Calculated properties

With r²SCAN+U, we obtain for rhombohedral Cr1 Lu3 O6 [R-3, no. 148] an E_f of -3.6 eV atom⁻¹.
With DFT-r2SCAN, we obtain for rhombohedral Al8 La3 Sr1 [R3m, no. 160] a crystal density of 4.41 g cm⁻³, an energy above the lowest-energy combination of other phases of 8 meV atom⁻¹, a cohesive energy per atom of 4.00 eV atom⁻¹ and a DOS(E_F) of 0.65 per eV per atom.
With vdW-DF3-opt2, we obtain for CdI2-type MgCl2 a crystal density of 2.40 g cm⁻³ and an energy above the lowest-energy combination of other phases of -983 meV atom⁻¹. As measured, MgCl2 (R-3m) has a density of 2.33 g/cm³ (298 K).
Calculations on orthorhombic K2 Pd1 Sb2 [Cmcm, no. 63] with DFT-r2SCAN yield a cell volume per atom of 31 A^3/atom.
With DFT-HSE06, we obtain for hexagonal Cs1 F3 Pd1 [P6_3/mmc, no. 194] an E_f of -2.0 eV atom⁻¹.
Calculations on cubic O3 Se1 Sr1 [P2_13, no. 198] with DFT-r2SCAN yield a net magnetization of 0.0 μB per atom.
Calculations on monoclinic Gd2 Hg1 O4 [C2/m, no. 12] with DFT-r2SCAN yield a crystal density of 8.87 g cm⁻³, an energy above the lowest-energy combination of other phases of -37 meV atom⁻¹ and a cohesive energy per atom of 5.65 eV atom⁻¹.
With PBE force theorem, Monte Carlo, we obtain for tetragonal Co3 Fe2 Mn2 Ni1 [P4/mmm, no. 123] (transition: Curie) a force-theorem Curie point of 1564 K.
With DFT-r2SCAN, we obtain for rhombohedral Co3 Ga1 Zr2 [R-3m, no. 166] a crystal density of 8.05 g cm⁻³, an energy above the lowest-energy combination of other phases of 62 meV atom⁻¹, a cohesive energy per atom of 5.07 eV atom⁻¹ and a DOS(E_F) of 0.80 per eV per atom.
Calculations on tetragonal Nb1 Ni2 Si2 [I4/mmm, no. 139] with r²SCAN+rVV10 yield a calculated energy band gap of 0.0 eV.
With DFT-HSE06, we obtain for orthorhombic Cs1 Rb1 Te3 [Cmc2_1, no. 36] a calculated energy band gap of 1.0 eV.
With DFT-r2SCAN, we obtain for monoclinic Fe3 K2 Li1 Se4 [Cm, no. 8] an energy above the lowest-energy combination of other phases of 44 meV atom⁻¹.
Calculations on tetragonal C2 S1 Sr2 [P4/nmm, no. 129] (start: HSE06) with GW (G0W0 from HSE06) yield a calculated energy band gap of 4.2 eV.
With DFT-PBE, we obtain for MnRhSi [P-62m] a net magnetization of 1.3 μB per atom.
With DD-r²SCANH, we obtain for tetragonal Li2 Mg1 O4 Si1 [I-4, no. 82] a calculated energy band gap of 9.2 eV.
Calculations on monoclinic Co1 Fe1 O5 V1 [C2/c, no. 15] (transition: Néel) with r²SCAN+U fit to orders, Monte Carlo yield a T_N from exchange constants fitted to spin-configuration energies of 216 K.
With DFT-r2SCAN, we obtain for HfTaIr6 [P4/mmm] a crystal density of 20.85 g cm⁻³, an energy above the lowest-energy combination of other phases of -5 meV atom⁻¹, a cohesive energy per atom of 7.95 eV atom⁻¹ and a DOS(E_F) of 0.47 per eV per atom.
Calculations on hexagonal Be1 Re3 Si2 Ti3 [P-62m, no. 189] with DFT-PBE yield an E_f of -0.6 eV atom⁻¹.
Calculations on La2MoO6 [Ccce] with DFT-r2SCAN yield a calculated energy band gap of 3.0 eV. In experiments on La2MoO6 (I-42m), the band gap is 3.65 eV (powder, absorption edge from reflection spectrum).
Calculations on tetragonal Br8 Sn1 Th1 Zn1 [I-4, no. 82] with DFT-r2SCAN yield an E_f of -1.4 eV atom⁻¹.
Calculations on monoclinic La2 Ni1 O6 Pb1 [P2_1/c, no. 14] with DFT-r2SCAN yield a calculated smallest direct gap of 1.47 eV.
With DFT-r2SCAN, we obtain for tetragonal As2 Ni4 Sb2 Zr3 [I-42m, no. 121] an E_f of -0.7 eV atom⁻¹.
Calculations on FeF3 [P6322] with r²SCAN+U yield a cell volume per atom of 12 A^3/atom. As measured, FeF3 (R-3c) has a volume of 12.98 Å³/atom (diffraction).
With r²SCAN+rVV10, we obtain for rhombohedral Br1 F2 Na1 [R-3m, no. 166] a cell volume per atom of 18 A^3/atom.
Calculations on trigonal Cr2 O6 Y1 [P-31m, no. 162] with DFT-r2SCAN yield a cell volume per atom of 11 A^3/atom.
With r²SCAN+U, we obtain for rhombohedral Ni1 O3 Tc1 [R3c, no. 161] a crystal density of 6.51 g cm⁻³.
With r²SCAN+U, we obtain for cubic Ag2 F6 Fe1 Li1 [Fm-3m, no. 225] a cell volume per atom of 12 A^3/atom.
With r²SCAN+rVV10, we obtain for perovskite RbCuF3 [I4/mcm, no. 140] a maximum spin polarization of the current over all directions of 0.0 %, a largest altermagnetic band splitting of 0.00 eV, a mean altermagnetic spin-splitting energy ⟨ΔE⟩ of 0.000 eV and an energy of the lowest non-altermagnetic order relative to the lowest altermagnetic order of -23.1 meV per magnetic atom.
Calculations on triclinic Cu1 Gd11 S15 Si1 [P1, no. 1] with DFT-r2SCAN (remark: the magnetic order is undecided) yield a net magnetization of 0.2 μB per atom.
Calculations on BaMgSb [P4/nmm] with r²SCAN+rVV10 yield a crystal density of 4.86 g cm⁻³, an energy above the lowest-energy combination of other phases of 140 meV atom⁻¹, a cohesive energy per atom of 3.11 eV atom⁻¹ and a DOS(E_F) of 0.25 per eV per atom.
Calculations on tetragonal F4 Pb1 [I4_1/amd, no. 141] with DFT-r2SCAN yield a bulk modulus B of 60 GPa.
Calculations on tetragonal B2 C1 Eu1 Ni2 [I4/mmm, no. 139] with DFT-PBE yield a crystal density of 7.44 g cm⁻³, an energy above the lowest-energy combination of other phases of -16 meV atom⁻¹, a cohesive energy per atom of 5.69 eV atom⁻¹ and a DOS(E_F) of 0.64 per eV per atom.